DFT results

Hf2ZnN (Cmcm) by r2SCAN → ρ_calc 12.13 g/cm³, signed distance to the hull of all other phases (positive above) 40 meV per atom, crystal binding energy relative to isolated atoms 5.89 eV/atom, electronic DOS g(EF) 0.39 per eV per atom
Sn3Hf5O (P63/mcm) by r2SCAN, for the best-conducting or the mean polarisation (remark: above a zero of ε1 at 1.25 eV that is too damped to count) → lowest plasmon excitation energy (polarization-averaged or polarized along the best-conducting direction) 16.16 eV
In2BeO4 (Pnma) by r2SCAN → phonon thermal conductivity κph in the direction where it is highest, from the Boltzmann equation with r2SCAN at 300 K 15.82 W m⁻¹ K⁻¹
Ca4ZnO5 (I4) by HSE06 → computed direct band gap 4.92 eV, ρ_calc 3.89 g/cm³, signed distance to the hull of all other phases (positive above) 64 meV per atom
spinel zinc gallate by r2SCAN → ε∞ (r2SCAN) 3.83; vs expt.: electronic permittivity 3.78 (single crystal, infrared ellipsometry)
Cu9Ni2Y3 (Immm) by r2SCAN → average volume per atom 15 Å^3/atom
Ni3TeO6 (R3) by Boltzmann equation in the hybrid HSE06 (remark: without scattering by spins) → lattice thermal conductivity anisotropy ratio κ_max/κ_min at 300 K (BTE, HSE06) 1.01, HSE06-BTE phonon thermal conductivity at 300 K, minimised over all directions 11.82 W m⁻¹ K⁻¹, Tr(κph)/3 at 300 K at the HSE06 level 11.93 W m⁻¹ K⁻¹
alpha-magnesium sesquicarbide by r2SCAN → phonon thermal conductivity κph in the direction where it is highest, from the Boltzmann equation with r2SCAN at 300 K 33.24 W m⁻¹ K⁻¹
W2N (ditungsten nitride) (P63/mmc) by r2SCAN+rVV10 → net magnetic moment μ 0.0 μB/atom
WLuN2 (P-1) by r2SCAN+rVV10 → ρ_calc 14.28 g/cm³, signed distance to the hull of all other phases (positive above) 153 meV per atom, crystal binding energy relative to isolated atoms 6.87 eV/atom
AgIr2 (P-3m1) by r2SCAN → formation energy from the elements 0.2 eV/atom
Sn3Hg3Th2 (Pmmm) by r2SCAN → average volume per atom 26 Å^3/atom